- MgSc2O4 [Cmce, orthorhombic]: SevenNet-0 (machine-learned potential) formation energy -3.1 eV/atom
- PbZn3SSe3 [Pmm2, orthorhombic]: DFT (PBEsol) volume 25 Å³/atom
- In3GaNSb3 [R3m, rhombohedral]: DFT (PBEsol) (remark: without LO-TO splitting) highest zone-center phonon 496 cm-1
- ScAu5 [F-43m, cubic]: DFT-LDA lowest optical phonon at the zone centre (negative if imaginary) -45.90 cm⁻¹
- TaVGa [Imma, orthorhombic]: HSE12s density of states within about 0.2 eV of the Fermi level 0.508 states/eV per atom, shear modulus (Hill average) 121.6 GPa, Young's modulus (Hill average) 303.6 GPa, Poisson's ratio (Hill average) 0.248, longitudinal speed of sound in a polycrystal 5.723 km/s, transverse speed of sound in a polycrystal 3.310 km/s
- CaH4Se2Br2 [C2/m]: HSE06 hybrid DFT lowest optical phonon at the zone centre (negative if imaginary) -274.6 cm⁻¹
- RbZn2BO3Br2 [R32, rhombohedral]: r2SCAN+D4 static dielectric constant 5
- ordered Al0.5In0.5Sc [Pmmm, orthorhombic]: WC formation energy -0.5 eV/atom
- TiTa2W [P4/mmm, tetragonal], using the TiTa2Cr cell parameters: MS1 density of states within about 0.2 eV of the Fermi level 1.244 states/eV per atom, mean Fermi velocity 4.265 10⁵ m/s
- SnGe4SSe4 [R3m, rhombohedral], -1% strain applied along the [0001] axis: SG4 (remark: doubtful: it relaxed to a cell whose proportions differ from the given one's by over 8%) energy relative to the unstrained cell 0.325 meV/atom, uniaxial stress, positive in tension -0.485 GPa
- MnPt [Pmma, orthorhombic]: HSE06 hybrid DFT (remark: not the ground state; doubtful) formation energy -0.8 eV/atom
- Ti2InC MAX phase, +3.6% (10-10) biaxial strain: DFT-LDA density of states within about 0.2 eV of the Fermi level 0.347 states/eV per atom
- BaClBr [R-3m, rhombohedral]: HSE06+BSE binding energy of the lowest direct exciton 0.771 eV, energy of the lowest bright exciton 5.661 eV, refractive index at 589 nm with excitons 1.908
- Ba2YAsO6 [Fm-3m]: SOGGA formation energy -2.7 eV/atom
- Ra2YSbO6 [Fm-3m, cubic]: PET-MAD-S 1.6 (machine-learned potential) bulk modulus 121 GPa
- Sc2ZnAl [Fm-3m, cubic]: PET-OMat-S (machine-learned potential) volume 19 Å³/atom
- RhCoAl2 [Fm-3m, cubic]: BEEF-vdW bulk modulus 181 GPa
- Co2IrZn [P4/mmm, tetragonal]: HSE06 hybrid DFT volume 13 Å³/atom
- ordered Sn0.5Ge1.5O3 [R3, rhombohedral], under an applied pressure of 1 GPa: SCAN0 computed band gap 4.7 eV
- MoPd2 [I4/mmm, tetragonal]: HSE06 hybrid DFT computed band gap 0.0 eV
- CaC4O4 [I4_1/amd, tetragonal]: DFT (PBEsol) (remark: without LO-TO splitting) highest zone-center phonon 2232 cm-1
- B3 MgTe, [001]–[110] shear strain: +6.75%: HSE06 hybrid DFT computed smallest direct gap 3.011 eV [measured: unstrained MgTe (F-43m): band gap 3.5 eV (quoted in the Experimental column of Table 1)]
- CaYTiPt2 [I-4m2, tetragonal]: DFT (PBEsol) density of states within about 0.2 eV of the Fermi level 0.816 states/eV per atom, shear modulus (Hill average) 23.49 GPa, Young's modulus (Hill average) 65.27 GPa, elastic constant C11 121.5 GPa, elastic constant C12 83.57 GPa, elastic constant C13 84.67 GPa
- CsLuCdBr6 [P312, trigonal]: DFT (PBEsol) bulk modulus 13 GPa